DFT results

- ordered Ba₀.₂₅Ca₀.₇₅Ge₂ [R32], ε_[0001] = -3%, uniaxial: PET-MAD-S 1.6 (machine-learned potential) strain energy per atom 4.662 meV atom⁻¹, uniaxial stress σ (positive in tension) -2.063 GPa
- Sn₃C₅ [P4̄3m]: r2SCAN density ρ 6.668 g/cm^3, mean nearest-neighbor separation 1.861 Å, cell length a 4.697 Å, average C-site bond length (4 nearest neighbors) 1.977 Å
- GeS₂ [P3₁21]: optB88-vdW (remark: without LO-TO splitting) ω_max(Γ) 373 1/cm
- CaIn2S3O [Cm]: r2SCAN effective mass of electrons 0.29 m0
- LaYCu₂In₆ [Amm2]: PBEsol B0 73 GPa
- Pb2SSe [I41/amd]: AM05 volume 27.2 A^3/atom
- alpha-cristobalite SiO2 [P41212], -1% biaxial strain in the (100) plane: PBEsol computed direct gap Eg,dir 5.569 eV [lab value: unstrained SiO2 (P42/mnm): optical gap 8.75 eV (single crystal, 290 K, optical absorption threshold)]
- ordered Cd₀.₂Mg₀.₆Zn₀.₂S₀.₄Te₀.₆ [Cm], -0.8% isotropic strain within the (001) plane: HSE06 computed VBM–CBM gap 2.13 eV
- Ge₅SnS₅Te [P3m1]: rVV10 volume 25.0 A^3/atom
- Pd2Ag3 [R-3m]: HISS average DOS within approximately ±0.2 eV of the Fermi level 0.230 states/eV per atom
- RbLi2BiBr6 [R-3]: LDA (remark: doubtful: it includes the strain energy of another functional's geometry) enthalpy of formation -1.52 eV per atom
- GeInF₅ [C2/c]: PBEsol (remark: doubtful: it relaxed to a cell whose proportions differ from the given one's by over 8%) total (electronic + ionic) dielectric constant 9.9
- zincblende MgSe: HSE06 computed VBM–CBM gap 3.65 eV [lab value: band gap 4.05 eV (zinc blende, 300 K)]
- CuHg₂InSe₄ [I4̄], -0.5% isotropic strain within the (001) plane: PBEsol strain energy per atom 0.200 meV atom⁻¹, half-trace of the in-plane stress tensor (compression negative) -0.249 GPa
- ordered BiSBr₀.₅I₀.₅ [Pmm2]: rVV10 (remark: doubtful: it relaxed to a cell whose proportions differ from the given one's by over 8%) volume 33.2 A^3/atom
- ordered W₀.₈Mo₀.₂ [P1̄]: optB86b-vdW average DOS within approximately ±0.4 eV of the Fermi level 0.526 states/eV per atom
- AuGaI₄ [I4̄]: LDA (remark: doubtful: it includes the strain energy of another functional's geometry) enthalpy of formation -0.61 eV per atom
- CaFe₂S₄ [I4/m]: PBEsol (remark: doubtful: the gap is so narrow that the bands may be crossed or inverted) computed direct gap Eg,dir 0.247 eV
- CaGe₃S₄ [Pm], +1.2% isotropic strain within the (010) plane: r²SCAN+rVV10 (remark: doubtful: this method may have relaxed the cell to another structure than the given one) lowest ω_opt(Γ) (< 0 if imaginary) 45.98 1/cm
- SrMgPd₂Ga [I4̄m2]: r²SCAN+rVV10 average DOS within approximately ±0.2 eV of the Fermi level 0.437 states/eV per atom
- Rb2MgCdF6 [Fm-3m]: LDA computed VBM–CBM gap 5.13 eV
- LiRuAs2O6 [R3]: SevenNet-l3i5 (machine-learned potential) (remark: not the ground state; doubtful) lowest ω_opt(Γ) (< 0 if imaginary) -72.37 1/cm
- AcKSe2 [R-3m]: r2SCAN computed VBM–CBM gap 2.91 eV
- Pd3Pt5B4 [Cm]: MACE-MPA-0 (machine-learned potential) (remark: doubtful: it relaxed to a cell whose proportions differ from the given one's by over 8%) transverse sound velocity vt of the polycrystalline aggregate 1.584 km/s, θD from elastic constants 226.0 K